{"compound": "hexagonal Ni3Sn", "system": "+2.4% strain along the [1-100] axis, no transverse cell relaxation", "method": "MACE-MPA-0 (machine-learned potential)", "remark": "without LO-TO splitting", "top zone-centre optical mode [cm^-1]": 228}
{"compound": "infinite-layer CaCuO2", "system": "(100) biaxial strain, ε = +1%", "method": "DFT-PBEsol", "remark": "without LO-TO splitting", "top zone-centre optical mode [cm^-1]": 621, "measured": "CaCuO2 (infinite-layer, P4/mmm): highest zone-centre phonon = 573 cm⁻¹ (film, 300 K, infrared reflectivity)"}
{"compound": "Hf2N2Se", "space_group": "P6_3/mmc, No. 194", "method": "DFT-PBEsol", "remark": "without LO-TO splitting", "top zone-centre optical mode [cm^-1]": 633}
{"compound": "Sc3As2S", "space_group": "Immm, No. 71", "system": "(100) biaxial strain, ε = -2%", "method": "DFT (r2SCAN)", "remark": "without LO-TO splitting", "top zone-centre optical mode [cm^-1]": 306}
{"compound": "Sn3Se2I2", "space_group": "C2/m, No. 12", "system": "at the lattice parameters of Sn3S2I2", "method": "rVV10", "remark": "without LO-TO splitting", "top zone-centre optical mode [cm^-1]": 155}
{"compound": "HfTiN2S", "space_group": "I4mm, No. 107", "method": "hybrid DFT (HSE06)", "remark": "without LO-TO splitting", "top zone-centre optical mode [cm^-1]": 684}
{"compound": "Y2In3Ga3P8", "space_group": "P3m1, No. 156", "method": "DFT (r2SCAN)", "remark": "without LO-TO splitting", "top zone-centre optical mode [cm^-1]": 387}
{"compound": "NbCo3Al2", "space_group": "P4/mmm, No. 123", "system": "at 20 gigapascals", "method": "SevenNet-0 (machine-learned potential)", "remark": "without LO-TO splitting", "top zone-centre optical mode [cm^-1]": 415}
{"compound": "Ti2Pt2NiCuAl2", "space_group": "P-4m2, No. 115", "system": "at 5 gigapascals", "method": "DFT (r2SCAN)", "remark": "without LO-TO splitting", "top zone-centre optical mode [cm^-1]": 353}
{"compound": "Cu2CaGeTe4", "space_group": "I-42m, No. 121", "system": "(100) biaxial strain, ε = -2.4%", "method": "DFT (r2SCAN)", "remark": "without LO-TO splitting", "top zone-centre optical mode [cm^-1]": 229}
{"compound": "TiMnTe4", "space_group": "P-3m1", "method": "rVV10", "remark": "without LO-TO splitting", "top zone-centre optical mode [cm^-1]": 258}
{"compound": "FrLi3S2", "space_group": "P-3m1, No. 164", "system": "(10-10) biaxial strain, ε = -2%", "method": "DFT-PBEsol", "remark": "without LO-TO splitting", "top zone-centre optical mode [cm^-1]": 665}
{"compound": "TaNb5S6", "space_group": "P-31m", "system": "+2% biaxial strain in the (0001) plane", "method": "MACE-MPA-0 (machine-learned potential)", "remark": "without LO-TO splitting", "top zone-centre optical mode [cm^-1]": 371}
{"compound": "GaAlNAs", "space_group": "R3m, No. 160", "system": "at the lattice parameters of GaAlNP", "method": "PET-OMAD-S (machine-learned potential)", "remark": "without LO-TO splitting", "top zone-centre optical mode [cm^-1]": 706}
{"compound": "NiC2N2SeS", "space_group": "Cm, No. 8", "system": "+1.5% [010] uniaxial strain", "method": "r2SCAN+rVV10", "remark": "without LO-TO splitting", "top zone-centre optical mode [cm^-1]": 2195}
{"compound": "YLi5F8", "space_group": "I-4m2", "method": "DFT-PBEsol", "remark": "without LO-TO splitting", "top zone-centre optical mode [cm^-1]": 544}
{"compound": "Y3Rh2Ag", "space_group": "P4/mmm, No. 123", "system": "(001) biaxial strain, ε = -1.5%", "method": "PET-OMAD-S (machine-learned potential)", "remark": "without LO-TO splitting", "top zone-centre optical mode [cm^-1]": 184}
{"compound": "LaSc5O9", "space_group": "Cm, No. 8", "system": "-2.4% [010] uniaxial strain", "method": "DFT-PBEsol", "remark": "without LO-TO splitting", "top zone-centre optical mode [cm^-1]": 674}
{"compound": "KNa2POS3", "space_group": "Cm, No. 8", "system": "(001) plane strained biaxially by +4.5%, remaining dimensions unchanged", "method": "DFT-PBEsol", "remark": "without LO-TO splitting", "top zone-centre optical mode [cm^-1]": 994}
{"compound": "CsCo2P2", "space_group": "I4/mmm, No. 139", "system": "-0.8% [001] uniaxial strain", "method": "PET-OMat-S (machine-learned potential)", "remark": "without LO-TO splitting", "top zone-centre optical mode [cm^-1]": 375}
{"compound": "Hg2Zn4S5Se", "space_group": "R3m, No. 160", "system": "(0001) biaxial strain, ε = +1%", "method": "hybrid DFT (HSE06)", "remark": "without LO-TO splitting", "top zone-centre optical mode [cm^-1]": 331}
{"compound": "Pb2MgSnTe4", "space_group": "R3m, No. 160", "system": "(11-20) plane strained biaxially by +2%, remaining dimensions unchanged", "method": "DFT (r2SCAN)", "remark": "without LO-TO splitting", "top zone-centre optical mode [cm^-1]": 193}
{"compound": "In4AlGaP2As4", "space_group": "Cm, No. 8", "system": "(001) biaxial strain, ε = +1.5%", "method": "DFT-PBEsol", "remark": "without LO-TO splitting", "top zone-centre optical mode [cm^-1]": 338}
{"compound": "Heusler TiCu2Al", "system": "(110) biaxial strain, ε = +1%", "method": "hybrid DFT (HSE06)", "remark": "without LO-TO splitting", "top zone-centre optical mode [cm^-1]": 293}
{"compound": "LaNi2PC", "space_group": "Cmcm", "system": "on the lattice of LaNi2PN", "method": "PET-MAD-S 1.6 (machine-learned potential)", "remark": "without LO-TO splitting", "top zone-centre optical mode [cm^-1]": 699}
{"compound": "Ru2NiAl3", "space_group": "P-3m1, No. 164", "system": "at 7.5 gigapascals", "method": "DFT (r2SCAN)", "remark": "without LO-TO splitting", "top zone-centre optical mode [cm^-1]": 386}
{"compound": "BaAg4As2", "space_group": "R-3m, No. 166", "method": "DFT (r2SCAN)", "remark": "without LO-TO splitting", "top zone-centre optical mode [cm^-1]": 161}
{"compound": "WRh3", "space_group": "P6_3/mmc, No. 194", "method": "HSEsol", "remark": "without LO-TO splitting", "top zone-centre optical mode [cm^-1]": 260}
{"compound": "NbTaAl", "space_group": "Imma, No. 74", "system": "at the lattice parameters of NbWAl", "method": "DFT (r2SCAN)", "remark": "without LO-TO splitting", "top zone-centre optical mode [cm^-1]": 536}
{"compound": "SnGeSe4", "space_group": "I-4, No. 82", "method": "DFT (r2SCAN)", "remark": "without LO-TO splitting", "top zone-centre optical mode [cm^-1]": 282}
{"compound": "SiGe", "space_group": "Amm2, No. 38", "system": "applied [100]–[001] shear of +3%", "method": "hybrid DFT (HSE06)", "remark": "without LO-TO splitting", "top zone-centre optical mode [cm^-1]": 490, "measured": "Si0.5Ge0.5 (diamond-type random alloy, Fd-3m): highest zone-centre phonon = 490 cm⁻¹ (film, 300 K, Raman scattering)"}
{"compound": "GeSi5", "space_group": "P3m1, No. 156", "system": "at 1 gigapascals", "method": "DFT (r2SCAN)", "remark": "without LO-TO splitting", "top zone-centre optical mode [cm^-1]": 513}